Simulation summary

Task: estimate the PBE result for Ta6NbC7 (R-3m) (remark: doubtful: it includes the strain energy of another functional's geometry).
Answer: formation energy from the elements -0.68 eV atom⁻¹

Task: estimate the PBE result for GeY2S4 (I-4m2).
Answer: V/N 23.8 Å³/atom

Q: What does PET-OMat-S (machine-learned potential) give for NbSiBi (P4/nmm)?
A: The B0 is 110 GPa.

Q: What does rev-vdW-DF2 give for PbSnSe2 (R3m)?
A: The V/N is 33.7 Å³/atom.

Task: estimate the PBE result for Hf4CN3 (R-3m).
Answer: V/N 11.8 Å³/atom

Task: estimate the r2SCAN result for CsPtFeF5 (Imma).
Answer: largest local magnetic moment (spin contribution) 3.720 Bohr magnetons

Q: What does PBE give for ScAlN2 (P4/mmm) (at 6 GPa)?
A: The B0 is 238 GPa.

Q: What does LAK give for Al2B3N5 (Cm) (-4.5% equibiaxial strain in (001))?
A: The computed electronic band gap is 3.06 eV.

Task: estimate the rigid-ion Morse (force field) result for ZnSiO3 (Imm2) (-3% [010] uniaxial strain, lateral dimensions fixed).
Answer: strain energy 8.228 meV/atom and uniaxial stress (tension positive) -10.04 GPa

Q: What does r2SCAN give for zinc-blende CuBr?
A: The V/N is 22.8 Å³/atom.
When it is measured, the volume is 23.03 Å³/atom (diffraction).

Q: What does PET-MAD-S 1.6 (machine-learned potential) give for BaSrCdAs2 (P3m1)?
A: The lowest optical-branch frequency at the BZ center (negative for an imaginary mode) is 53.80 1/cm.

Q: What does r2SCAN give for La2Ni2In (P4/mbm)?
A: The electronic DOS in a window of about ±0.2 eV centered on the Fermi energy is 0.662 states/eV per atom.

Task: estimate the PBEsol result for Mg5ZnO6 (Amm2).
Answer: formation energy from the elements -2.49 eV atom⁻¹

Q: What does PBEsol give for a two-dimensional structure of ordered Zr0.5Ti0.5SnSe4 (keeping the ZrTiSn2S8 lattice)?
A: The ionisation energy is 5.33 eV.

Q: What does PET-OMAD-S (machine-learned potential) give for In2AuP3 (P3m1)?
A: The formation energy from the elements is 0.00 eV atom⁻¹.

Q: What does PBEsol give for ZrTi2 (P6/mmm) (+1% equibiaxial strain in (0001))?
A: The V/N is 18.8 Å³/atom.